Task: estimate the PBEsol+U result for EuLaPd2Sb2 (space group P-3m1).
Answer: density of states within about 0.2 eV of the Fermi energy 0.477 states/eV per atom, spin polarization ratio near the Fermi energy 9.41 % and maximum site-projected spin moment 6.729 μ_B

Q: What does r²SCAN give for FrBaF3 (space group Pm-3m)?
A: The lattice constant a is 5.073 Å, the mass per unit volume is 5.307 g/cm³, the average nearest-neighbor distance is 2.747 Å and the average distance between Ba and its 6 nearest neighbours is 2.537 Å.

Q: What does r²SCAN give for Al3As2Sb (space group Imm2) ((010)-plane biaxial strain: +3%)?
A: The E_strained − E_unstrained is 19.55 meV/atom and the mean in-plane stress σ_∥ (positive = tensile) is 4.052 GPa.

Q: What does HSEsol give for Cd4ZnS3Se2 (space group R3m)?
A: The V/N is 24.8 Å^3/atom.

Task: estimate the HSE result for CoNiW2As4 (space group P-3m1).
Answer: C33 322.4 GPa, C44 143.7 GPa, Poisson's ratio (Hill) 0.262, polycrystalline longitudinal sound velocity 5.518 km/s, speed of sound (shear waves, polycrystal) 3.133 km/s and Debye temperature derived from elastic moduli 422.6 K

Task: estimate the DFT-LDA result for AlGaNP (space group P1) (under uniaxial strain of +2.25% in the [100] direction).
Answer: E_strained − E_unstrained 3.103 meV/atom and uniaxial tensile stress (negative in compression) 3.297 GPa

Q: What does MACE-MPA-0 (machine-learned potential) give for Al7Sb (space group P-6m2)?
A: The V/N is 18.2 Å^3/atom.

Task: estimate the GGA-PBEsol result for paramontroseite VO2 ((010)-plane biaxial strain: -2.4%).
Answer: V/N 10.0 Å^3/atom
In the lab, unstrained VO2 (Pnma) shows a volume of 11.21 Å³/atom (diffraction).